Computed values

Task: estimate the PBEsol result for InGaO3 (space group R3c) (remark: doubtful: it includes the strain energy of another functional's geometry).
Answer: E_mix (ref. In2O3 and Ga2O3, both R-3c) 21.71 meV/atom

Q: What does PBE give for Cs2PdHgCl6 (space group I4/mmm)?
A: The calculated band gap is 1.28 eV.

Q: What does PBE0 give for HgCdSeTe (space group R3m)?
A: The calculated largest Eg near the Fermi energy is 0.957 eV and the calculated gap between the highest occupied and lowest unoccupied levels is 0.957 eV.

Q: What does PBE give for SnSi2Ge3 (space group P3m1)?
A: The atomic volume is 24.5 Å³/atom.

Task: estimate the LDA result for a free-standing 2D crystal of Ge2TeSe.
Answer: ΔEf 0.00 eV atom⁻¹

Task: estimate the PBE result for a (001) slab of B20 manganese silicide (6.8 Å thin film).
Answer: surface energy per unit area 2.04 J m-2

Task: estimate the r2SCAN result for MgZnO2 (space group P3m1).
Answer: calculated largest Eg near the Fermi energy 2.297 eV and calculated gap between the highest occupied and lowest unoccupied levels 2.297 eV
Measurements on MgZnO2 (alloy, P63mc) find a band gap of 4.5 eV (film).

Task: estimate the r2SCAN+rVV10 result for Sb substituting for Si in NiSi2 (space group Fm-3m) (1 in 16).
Answer: DOS within ~0.4 eV of EF 0.297 states/eV per atom

Q: What does PBE give for a neutral Cl vacancy (10-fold site) in KLaCl4 (space group R-3m) (24-atom simulation cell)?
A: The calculated largest Eg near the Fermi energy is 3.988 eV and the calculated gap between the highest occupied and lowest unoccupied levels is 0.222 eV.

Q: What does GFN1-xTB (tight binding) give for a neutral W antisite on the Se site in 2H-tungsten(IV) selenide (24-atom simulation cell)?
A: The calculated largest Eg near the Fermi energy is 0.402 eV and the calculated gap between the highest occupied and lowest unoccupied levels is 0.000 eV.
Experiment gives undoped WSe2 (2H, P63/mmc) a band gap of 1.2 eV (bulk, indirect).

Q: What does r2SCAN+rVV10 give for a free-standing 2D crystal of 4H-tin(IV) sulfide (number of layers: 3)?
A: The conduction band minimum below the vacuum level is 5.36 eV.
In the lab, SnS2 (P-3m1) shows an electron affinity of 4.2 eV.

Task: estimate the LDA result for a free-standing 2D crystal of brucite-type H2CdO2 (number of layers: 2).
Answer: calculated minimum direct band gap 1.993 eV

Q: What does PBEsol give for Mn substituting for Cr in CrCo2Si (space group Fm-3m) (1 in 8)?
A: The energy of substitution is -0.53 eV.

Task: estimate the PBE result for neutral O in an interstitial position in GeSi2C2Sn (space group P3m1) (24-atom simulation cell).
Answer: DOS within ~0.4 eV of EF 0.093 states/eV per atom

Task: estimate the HSE06@PBE result for the (11-20) surface of InAlSb2 (space group R3m) (9.0 Å film).
Answer: calculated minimum direct band gap 1.561 eV

Task: estimate the RPBE+D3 result for a (0001) slab of trigonal tellurium (space group P3_121) (6.0 Å thin film).
Answer: conduction band minimum below the vacuum level 5.21 eV
Measurements on Te (P3121) find an electron affinity of 4.6 eV.

Task: estimate the PBE result for a (100) slab of FeCl2 (iron(II) chloride) (space group P4_2/mnm) (14.8 Å thin film) (remark: not the ground state).
Answer: surface energy per unit area 0.00 J m-2

Q: What does PET-MAD-S 1.6 (machine-learned potential) give for Ba incorporated on the Cs sublattice in Cs2SeBr6 (cesium hexabromoselenate(IV)) (space group Fm-3m) (1/8 substitution)?
A: The energy of substitution is -2.31 eV.

Q: What does PBEsol give for TiNb4AlC2 (space group P-6m2) (remark: without LO-TO splitting)?
A: The maximum zone-center phonon frequency (no LO-TO splitting) is 647 cm^-1.

Q: What does SevenNet-l3i5 (machine-learned potential) give for In5Al3P3Sb5 (space group Pm)?
A: The ΔEf is -0.19 eV atom⁻¹.

Q: What does PBEsol give for O incorporated on the C sublattice (site 3 of 3) in Ti8C5 (space group R-3m) (1/10 substitution)?
A: The DOS within ~0.4 eV of EF is 0.470 states/eV per atom.

Q: What does MACE-MPA-0 (machine-learned potential) give for chalcopyrite copper indium disulfide (space group I-42d)?
A: The atomic volume is 21.9 Å³/atom.
When it is measured, the volume is 21.04 Å³/atom (diffraction).

Q: What does PBE+D3(BJ) give for a free-standing 2D crystal of BiSbTe3 (space group C2/m) (number of layers: 2)?
A: The cleavage energy Ecl is 0.48 J m-2.

Task: estimate the PBEsol result for Ru2TeSe3 (space group P2_1).
Answer: ΔEf -0.42 eV atom⁻¹

Q: What does PBE give for In2AlAs3 (space group I-4m2)?
A: The ΔEf is -0.31 eV atom⁻¹.

Task: estimate the LDA result for a free-standing 2D crystal of YBiI6 (space group R3) (number of layers: 2).
Answer: conduction band minimum below the vacuum level 3.80 eV

Q: What does PBE give for a (100) slab of SiGeO4 (space group Cmmm) (6.1 Å thin film)?
A: The IP is 8.16 eV.

Task: estimate the PBEsol result for a neutral O vacancy (next to 1 Hf and 2 Ti) in HfTiO4 (hafnium titanate) (space group P2_12_12) (24-atom simulation cell).
Answer: mean radial displacement of the defect's first coordination shell (positive outward) 0.075 Å and largest displacement of a host atom 0.139 Å

Q: What does HSEsol give for a (11-20) slab of InAl2NP2 (space group P3m1) (5.6 Å thin film)?
A: The IP is 5.72 eV.

Task: estimate the r2SCAN result for Sc2AlRu (space group P4/mmm).
Answer: atomic volume 17.6 Å³/atom

Q: What does PBE give for a (010) slab of GaAl3N4 (space group Cm) (6.3 Å thin film)?
A: The conduction band minimum below the vacuum level is 3.37 eV.

Task: estimate the SevenNet-0 (machine-learned potential) result for HfFe6Ge6 (space group P6/mmm) (remark: not the ground state).
Answer: atomic volume 13.8 Å³/atom
As measured, it has a volume of 13.48 Å³/atom (diffraction).